Computed values

According to PET-OMat-S+D3(BJ) (machine-learned potential), a neutral W-on-Mo antisite in WMoSe4 (space group P-6m2) (24-atom cell, from the pure elements) has a formation energy of 0.39 eV.
At the GGA-PBEsol level, the (110) surface of IrCoAl2 (space group Fm-3m) (8.3 Å film) shows a surface formation energy of 2.25 J m-2.
At the B3LYP level, a (110) slab of thortveitite-type cadmium pyrovanadate (11.1 Å thick layer) shows a VBM depth below vacuum of 8.42 eV.
According to r2SCAN meta-GGA, rhombohedral tetraaluminium tricarbide has a computed maximum bandgap in the neighbourhood of the Fermi energy of 1.707 eV and a computed E_gap (HOMO-LUMO) of 1.707 eV. Experimentally, it has a band gap of 2.3 eV (single crystal, optical absorption).
At the RPBE level, a (010) slab of ditantalum pentoxide (space group Cmmm) (19.5 Å thick layer) shows a VBM depth below vacuum of 5.47 eV.
According to GGA-PBEsol, a (110) slab of CuIn4 (space group Ccce) (5.5 Å thick layer) has an average nearest-neighbour interatomic distance of 2.644 Å, a slab thickness d between the centres of the outermost atoms of 3.205 Å and a shortest nearest-neighbor distance of 2.434 Å.
According to vdW-DF-cx, a (010) slab of Cs2KRbS6 (space group Cm) (15.3 Å thick layer) (remark: doubtful: it includes the strain energy of another functional's geometry) has a surface formation energy of 0.40 J m-2.
According to GGA-PBE, a (0001) slab of α-titanium (13.9 Å thick layer) has a surface formation energy of 1.97 J m-2. In the lab, Ti (P63/mmc) shows a mean surface energy of 1.7 J/m².
At the MACE-MPA-0 (machine-learned potential) level, a (111) slab of La3Ga (space group Pm-3m) (8.6 Å thick layer) shows a surface formation energy of 0.67 J m-2.
According to r2SCAN0, rock-salt SrTe (space group Fm-3m) has a computed energy band gap of 3.34 eV. As measured, SrTe (Fm-3m) has a smallest direct gap of 3.6 eV (optical spectroscopy).
According to DFT-LDA, the neutral tungsten vacancy in tungsten monophosphide (space group P-6m2) (36-atom simulation cell) has a N(E) within ~0.4 eV of E_F of 0.401 states/eV per atom.
According to GFN1-xTB (tight binding), SnSi3Ge4 (space group P-43m) has a cell volume per atom of 24.1 Å3/atom.
According to PBEsol+D3(BJ), Bi4Sb4SeSTe10 (space group P1) has a cell volume per atom of 30.7 Å3/atom.
At the GGA-PBEsol level, PtNiGe (space group Pmmn) shows a N(E) within ~0.2 eV of E_F of 0.512 states/eV per atom.
According to r2SCAN meta-GGA, a (001) slab of B20 manganese silicide (space group P213) (11.2 Å thick layer) has a N(E) within ~0.2 eV of E_F of 0.570 states/eV per atom, a spin polarization P close to the Fermi level of 4.77 % and a maximum site-projected spin moment of 3.037 μ_B.
At the DFT-LDA level, a 2D form of 2H-molybdenum(IV) telluride (space group P63/mmc) (3 ML) shows a computed energy band gap of 0.77 eV. When MoTe2 (1H hexagonal monolayer, P63/mmc) is measured, the band gap is 1.9 eV (monolayer, film, 9 K, scanning tunneling spectroscopy).
According to r2SCAN meta-GGA, Ge3SSeTe (space group P3m1) (remark: doubtful: the gap is so narrow that the bands may be crossed or inverted) has a computed lowest direct band-gap energy E_dir of 0.104 eV.
According to DFT-LDA, the (001) surface of HfZr2N3 (space group I4/mmm) (6.9 Å film) (remark: doubtful: it includes the strain energy of another functional's geometry) has a surface formation energy of 1.88 J m-2.
At the GGA-PBE level, a (0001) slab of hcp gold (9.6 Å thick layer) shows a computed energy band gap of 0.00 eV. As measured, bulk Au (Fm-3m) has a band gap of 0 eV (a metal, no gap).
According to GGA-PBE, a (11-20) slab of Ga3Al2NP4 (space group R3m) (3.7 Å thick layer) (remark: doubtful: it includes the strain energy of another functional's geometry) has a surface formation energy of 0.45 J m-2.
According to PET-MAD-S 1.6+D3(BJ) (machine-learned potential), CsRbSb4S8 (space group P1) (remark: doubtful: it relaxed to a cell whose proportions differ from the given one's by over 8%) has a formation energy from the elements of -0.71 eV/atom.
At the GGA-PBEsol level, a (101) slab of RhPb2 (space group I4/mcm) (11.0 Å thick layer) shows a N(E) within ~0.2 eV of E_F of 0.632 states/eV per atom.
According to WC, a (010) slab of AgGaAsBr (space group Cc) (4.2 Å thick layer) has an E_vac − E_CBM of 3.38 eV.
According to GGA-PBEsol, the neutral magnesium vacancy in orthorhombic magnesium germanium nitride (32-atom simulation cell) has a total spin magnetic moment of the cell of 2 μ_B and a maximum site-projected spin moment of 0.407 μ_B.
At the AM05 level, the (10-10) surface of 4H-SiC (space group P63mc) (10.7 Å film, hydrogen-capped) shows a VBM depth below vacuum of 4.90 eV.
According to DFT-LDA, PbSi5Ge3C3 (space group Cm) has a N(E) within ~0.4 eV of E_F of 0.174 states/eV per atom.
At the GGA-PBE level, a sheet of HfZrS6 (space group Pm) (1 layer) shows a computed energy band gap of 1.07 eV.
At the optB88-vdW level, a sheet of SiSSe (space group P3m1) (3 layers) (remark: doubtful) shows an E_vac − E_CBM of 6.02 eV.
At the PBE+D3(BJ) level, a sheet of MoReS4 (space group C2/m) (1 layer) shows an average nearest-neighbour interatomic distance of 2.391 Å, a z_max − z_min of the atomic positions of 3.306 Å, a length of lattice vector a of 3.100 Å and a lattice constant b of 5.490 Å.
At the RPBE level, the (110) surface of Cs2SnBr2I4 (space group Imm2) (6.9 Å film) shows an E_vac − E_CBM of 4.90 eV.
At the rSCAN level, Nb3S2O2 (space group Pm) shows a N(E) within ~0.4 eV of E_F of 0.383 states/eV per atom.
At the GGA-PBE level, a (0001) slab of alpha-quartz silicon(IV) oxide (7.3 Å thick layer) shows a computed lowest direct band-gap energy E_dir of 3.770 eV. In experiments on bulk SiO2 (P42/mnm), the optical gap is 8.75 eV (single crystal, 290 K, optical absorption threshold).